Task: estimate the HSEsol result for a free-standing 2D crystal of PtS2 (P-3m1, trigonal) (2-layer-thick film).
Answer: ionisation energy 6.12 eV

Q: What does DFT (PBE) give for Zr3Ti2VC6 (C2/m)?
A: The mean atomic volume is 11.4 Å³ per atom.

Q: What does HSE06 hybrid DFT give for a sheet of SnPtS4?
A: The electron affinity is 4.55 eV.

Measurements on GaAs (phase not stated) find an ionisation energy of 5.47 eV (photothreshold).
Task: estimate the DFT (PBEsol) result for the (10-10) surface of wurtzite GaAs (P63mc) (14.1 Å film).
Answer: ionisation energy 4.91 eV

Q: What does r2SCAN meta-GGA give for a neutral Zr-on-Ta antisite (site 1 of 2) in ZrTa2Nb3N6 (Cm) (36-atom cell)?
A: The density of states N(E) averaged over approximately EF ± 0.4 eV is 0.286 states/eV per atom.

Q: What does SevenNet-0 (machine-learned potential) give for the (100) TiNb surface (Cmmm, orthorhombic) (slab thickness = 9.8 Å)?
A: The E_surf is 2.19 J/m^2.

Task: estimate the MACE-MPA-0+D3(BJ) (machine-learned potential) result for a Br_{Se} center in HfZr2S5Se (P3m1, trigonal) (sublattice concentration 1/4).
Answer: energy of substitution -0.72 eV

Q: What does DFT (PBE) give for the (100) ordered Si2.5Ge1.5C surface (I-4m2, tetragonal) (slab thickness = 3.6 Å)?
A: The E_surf is 0.68 J/m^2.

Task: estimate the PBE+D3(BJ) result for an O_{N} center in zinc-blende GaN (sublattice concentration 1/16) (remark: doubtful: it includes the strain energy of another functional's geometry).
Answer: energy of substitution -0.50 eV

Q: What does DFT (PBEsol) give for Cs2PdCl6 (Fm-3m, cubic)?
A: The me* is 0.86 m_0.

Task: estimate the PET-MAD-S 1.6 (machine-learned potential) result for a neutral W vacancy in NbWAlC (P-6m2) (32-atom cell, from the pure elements).
Answer: ΔEf 1.53 eV

Q: What does DFT (PBEsol) give for a free-standing 2D crystal of HfPtS2Te2 (Pm, monoclinic) (1 monolayer)?
A: The work function Φ is 5.30 eV.

Task: estimate the r2SCAN meta-GGA result for RuNi2Si3 (P-4m2).
Answer: density of states N(E) averaged over approximately EF ± 0.4 eV 0.599 states/eV per atom

Q: What does DFT-LDA give for a Si_{P} center in zinc-blende BP (F-43m, cubic) (sublattice concentration 1/27) (remark: doubtful)?
A: The total spin magnetic moment of the cell is 0.003 Bohr magnetons and the largest local magnetic moment (spin contribution) is 0.000 Bohr magnetons.

Task: estimate the DFT (PBE) result for the (110) surface of zinc-blende AlAs (F-43m) (16.2 Å film).
Answer: E_surf 0.71 J/m^2

In the lab, WS2 (R3m) shows an electron affinity of 3.62 eV (film, 1 layer, inverse photoemission with UPS).
Q: What does DFT-LDA give for a sheet of 2H-WS2 (P63/mmc) (3 layers)?
A: The electron affinity is 4.35 eV.

Q: What does DFT (PBEsol) give for V substituting for Ti (site 3 of 4) in Ti4NbAl2C3 (R3m) (6.25% V)?
A: The lattice constant a is 3.052 angstrom, the unit cell dimension c is 48.13 angstrom, the mean dopant-site bond length (CN = 3) is 2.025 angstrom and the ΔV_atom/V_atom is -0.846 %.

Q: What does SevenNet-l3i5 (machine-learned potential) give for Sc3InSi4O14 (C2, monoclinic)?
A: The isotropic shear modulus μ (Hill approximation) is 67.06 GPa, the Young's modulus (Voigt–Reuss–Hill average) is 176.0 GPa, the maximum zone-centre vibrational frequency of the computational cell is 1107 1/cm and the mixing enthalpy with respect to C2/m In2Si2O7 and C2/m Sc2Si2O7 is 3.552 meV atom⁻¹.

Q: What does PBE+D3(BJ) give for P substituting for Se in 2H-WSe2 (P63/mmc) (1 in 16)?
A: The lattice constant a is 3.281 angstrom, the unit cell dimension c is 12.58 angstrom, the mean dopant-site bond length (CN = 3) is 2.412 angstrom and the ΔV_atom/V_atom is -1.296 %.

Task: estimate the r2SCAN+rVV10 result for a free-standing 2D crystal of SnPb3O4 (I4mm, tetragonal) (1 monolayer) (remark: doubtful).
Answer: ionisation energy 4.53 eV

Task: estimate the r2SCAN+D4 result for the (11-20) 2H-SiC surface (film thickness: 9.2 Å, termination: H) (remark: doubtful: it includes the strain energy of another functional's geometry).
Answer: surface energy γ relative to the bulk crystal and gas-phase H2 0.159 J/m^2

Q: What does DFT (PBE) give for the (11-20) TiNiSi4 surface (R-3m, rhombohedral) (slab thickness = 3.6 Å) (remark: doubtful: it includes the strain energy of another functional's geometry)?
A: The E_surf is 1.41 J/m^2.

Q: What does PBE0 give for a vanadium dopant on a Ti site in TiGeO4 (C2/c, monoclinic) (sublattice concentration 1/4) (remark: doubtful)?
A: The calculated largest spacing between adjacent energy levels near the Fermi level is 3.684 eV.

Q: What does TPSS give for spinel ZnGa2O4 (Fd-3m) (remark: doubtful: it includes the strain energy of another functional's geometry)?
A: The formation energy is -1.85 eV/atom.

Task: estimate the DFT (PBE) result for Al2AsP (P-4m2).
Answer: bulk elastic modulus 75 GPa

Q: What does PET-OMat-S (machine-learned potential) give for Na2AuSb (Cmcm, orthorhombic)?
A: The formation energy is -0.47 eV/atom.

Task: estimate the DFT-LDA result for WTiO4 (I-4m2, tetragonal).
Answer: formation energy -2.80 eV/atom

Task: estimate the DFT-LDA result for the (0001) surface of Ru3Ga (P63/mmc) (10.8 Å film).
Answer: work function Φ 5.06 eV

Task: estimate the PBE0 result for YScAlN3 (P1, triclinic).
Answer: calculated largest spacing between adjacent energy levels near the Fermi level 2.165 eV and calculated HOMO-LUMO gap 2.165 eV

Task: estimate the r2SCAN meta-GGA result for Si substituting for As (site 2 of 3) in Ga5AlP3As3 (Pm) (1 in 6).
Answer: lattice constant a 6.821 angstrom, cell parameter along the b axis 3.918 angstrom, unit cell dimension c 9.644 angstrom, mean dopant-site bond length (CN = 4) 2.397 angstrom and ΔV_atom/V_atom -0.105 %

Task: estimate the DFT (PBE) result for Ru3Pt (Pm-3m, cubic).
Answer: density of states N(E) averaged over approximately EF ± 0.4 eV 1.025 states/eV per atom

When bulk InS (orthorhombic, Pnnm) is measured, the smallest direct gap is 2.58 eV (single crystal, 10 K, optical absorption).
Task: estimate the HSE06@PBE result for a free-standing 2D crystal of InS (P6_3/mmc, hexagonal) (2-layer-thick film).
Answer: calculated Eg (direct) 2.129 eV